W₂TeMoO₁₂ [Pmmm] by DFT-PBEsol => volume 13.7 Å³ per atom
CsCl-type caesium auride, external pressure of 4 GPa by DFT-PBEsol => volume 30.7 Å³ per atom [experimental value: CsAu (Pm-3m) at ambient pressure: volume 38.71 Å³/atom (diffraction)]
W₂InCuO₈ [P2] by DFT-PBEsol => volume 11.5 Å³ per atom [experimental value: W2InCuO8 (C2/c): volume 11.68 Å³/atom (diffraction)]
ordered W₀.₅Mo₀.₅O₃ [Pmm2], (010) in-plane biaxial strain of -1% by DFT-PBEsol => volume 13.7 Å³ per atom
Ga₄Cr [C2/m], (001) in-plane biaxial strain of +1% by PET-OMat-S (machine-learned potential) (remark: doubtful: it relaxed to a cell whose proportions differ from the given one's by over 8%) => volume 15.3 Å³ per atom
willemite-II trisilicon tetranitride, external pressure of 3 GPa by MACE-MPA-0 (machine-learned potential) => volume 9.6 Å³ per atom [experimental value: Si3N4 (P63/m) at ambient pressure: volume 10.40 Å³/atom (295 K, diffraction)]
Ga₂CoMn [I4/mmm] by DFT-PBEsol => volume 12.4 Å³ per atom [experimental value: Ga2CoMn (Fm-3m): volume 12.47 Å³/atom (diffraction)]
Co3GaN [Pm-3m] by DFT (LDA) => volume 9.9 Å³ per atom